DFT results

crystal & space group & system & theory & remark & result & measured \\
\hline
MoRu$_5$CoAl$_5$ & I-4m2 & - & DFT-PBEsol & - & density of states within about 0.4 eV of the Fermi energy 0.506 states/eV per atom & - \\
VAu$_2$ & Cmcm & under biaxial strain of -1.5% in the (001) plane & DFT-PBEsol & - & density of states within about 0.4 eV of the Fermi energy 0.927 states/eV per atom; largest atomic spin magnetic moment 1.793 Bohr magnetons; strain-induced change in total energy 7.846 meV atom⁻¹; mean biaxial stress (tension positive) -6.058 GPa & - \\
ScAg$_2$O$_4$ & I4$_1$/a & uniaxial strain ε = +0.75% along [001] & DFT (r2SCAN) & doubtful: the average over energy may be far from the value at the Fermi level itself, and can even change the other way & density of states within about 0.4 eV of the Fermi energy 0.508 states/eV per atom & - \\
Y$_5$ScNi$_2$Zn$_4$ & C2/m & under biaxial strain of +1% in the (001) plane & optB88-vdW & - & density of states within about 0.4 eV of the Fermi energy 0.739 states/eV per atom & - \\
NiIrGe$_2$ & P2$_1$/c & under biaxial strain of -2.25% in the (001) plane & DFT (r2SCAN) & - & density of states within about 0.4 eV of the Fermi energy 0.303 states/eV per atom; strain-induced change in total energy 11.73 meV atom⁻¹; mean biaxial stress (tension positive) -5.810 GPa & - \\
Ba$_3$HfZr$_2$Sb$_6$ & C2/m & - & DFT-PBEsol & - & density of states within about 0.4 eV of the Fermi energy 0.304 states/eV per atom; G$_{Hill}$ 26.81 GPa; Young's modulus (Voigt–Reuss–Hill average) 69.11 GPa; polycrystalline Poisson's ratio ν (Hill average) 0.289; aggregate compressional wave velocity V$_P$ 3.668 km s⁻¹; transverse acoustic velocity v$_T$ in polycrystalline form 1.999 km s⁻¹ & - \\
ordered Zr$_{0.5}$Ti$_{2.5}$S$_4$ & Cmmm & uniaxially strained by +3% along [001], zero transverse strain & DFT (r2SCAN) & - & density of states within about 0.4 eV of the Fermi energy 0.758 states/eV per atom; σ (uniaxial, tension positive) 5.802 GPa & - \\
Pd2PtNi3 & R-3m & - & DFT-PBEsol & - & density of states within about 0.4 eV of the Fermi energy 1.577 states/eV per atom; spin polarization near the Fermi level -54.48 %; largest atomic spin magnetic moment 0.785 Bohr magnetons & - \\
CoNi$_2$Cu$_3$Al$_6$ & Pm & under biaxial strain of +4.5% in the (001) plane & DFT (r2SCAN) & - & density of states within about 0.4 eV of the Fermi energy 0.277 states/eV per atom; spin polarization near the Fermi level -14.66 %; largest atomic spin magnetic moment 1.027 Bohr magnetons & - \\
Fe$_2$Ga$_2$O$_5$ & P-3m1 & AFM, alternating (11-20) planes & hybrid DFT (HSE06) & - & density of states within about 0.4 eV of the Fermi energy 0.151 states/eV per atom; largest atomic spin magnetic moment 3.620 Bohr magnetons & - \\
Ni$_5$Sn & R32 & AFM, alternating (10-10) planes & hybrid DFT (HSE06) & - & density of states within about 0.4 eV of the Fermi energy 0.359 states/eV per atom; largest atomic spin magnetic moment 0.967 Bohr magnetons; energy with respect to the ferromagnetically initialized state 44.56 meV per Ni atom & - \\
CuAsSe$_4$ & C2/c & - & DFT-PBEsol & - & density of states within about 0.4 eV of the Fermi energy 0.272 states/eV per atom; energy per atom referenced to the C2/m structure 95.70 meV atom⁻¹ & - \\
URuGa$_5$ & P4/mmm & uniaxial strain ε = +2.4% along [001] & DFT (LDA) & - & density of states within about 0.4 eV of the Fermi energy 0.913 states/eV per atom; largest atomic spin magnetic moment 1.516 Bohr magnetons & - \\
MnCo$_3$ & R-3m & - & GAM & - & density of states within about 0.4 eV of the Fermi energy 1.357 states/eV per atom; spin polarization near the Fermi level -78.52 %; largest atomic spin magnetic moment 3.525 Bohr magnetons & Co0.75Mn0.25 (alloy, Fm-3m): ordered moment 0.6 μB (for Co, average moment) \\
MnNi$_2$ & P2$_1$/m & uniaxial strain ε = -3% along [100] & DFT-PBEsol & - & density of states within about 0.4 eV of the Fermi energy 1.284 states/eV per atom; largest atomic spin magnetic moment 2.613 Bohr magnetons; strain-induced change in total energy 8.516 meV atom⁻¹; σ (uniaxial, tension positive) -8.631 GPa & - \\
In$_4$CuO$_7$ & C2/m & using the Y$_4$CuO$_7$ cell parameters & r2SCAN+rVV10 & - & density of states within about 0.4 eV of the Fermi energy 0.072 states/eV per atom & - \\
Mn$_3$P & I-4 & - & BEEF-vdW & doubtful & density of states within about 0.4 eV of the Fermi energy 1.112 states/eV per atom; spin polarization near the Fermi level -5.99 %; largest atomic spin magnetic moment 1.146 Bohr magnetons & - \\
BaSrZn$_6$In & P-3m1 & ordering with P-3m1 symmetry, 100% of pairs unlike & r2SCAN+SOC & - & density of states within about 0.4 eV of the Fermi energy 0.453 states/eV per atom & - \\
Y3MnAl3SiGe & P-6 & spins alternating (10-10) planes & DFT-PBEsol & - & density of states within about 0.4 eV of the Fermi energy 0.526 states/eV per atom; largest atomic spin magnetic moment 2.039 Bohr magnetons; total energy relative to the ferromagnetically initialized calculation 3.34 meV per Mn atom & - \\
Mg$_4$Pd$_3$Cu & Cmmm & - & DFT-PBEsol & - & density of states within about 0.4 eV of the Fermi energy 0.353 states/eV per atom; configurational energy (I4/mmm ordering taken as zero) -0.364 meV atom⁻¹ & - \\
NbCrPt$_{14}$ & P-1 & - & HSE12s & - & density of states within about 0.4 eV of the Fermi energy 0.680 states/eV per atom; spin polarization near the Fermi level 19.52 %; largest atomic spin magnetic moment 3.538 Bohr magnetons & - \\
ZnFeO$_2$ & Pmmm & - & PBEsol+SOC & - & density of states within about 0.4 eV of the Fermi energy 0.686 states/eV per atom; largest atomic spin magnetic moment 3.424 Bohr magnetons; maximum absolute local orbital moment 0.117 Bohr magnetons & - \\
MgHf$_2$Ni$_9$ & P4/mmm & under biaxial strain of +2.4% in the (001) plane, other dimensions fixed & BEEF-vdW & - & density of states within about 0.4 eV of the Fermi energy 0.857 states/eV per atom; spin polarization near the Fermi level -20.17 %; largest atomic spin magnetic moment 0.354 Bohr magnetons & - \\
InCuO & P2$_1$/m & - & DFT (LDA) & - & density of states within about 0.4 eV of the Fermi energy 0.170 states/eV per atom & - \\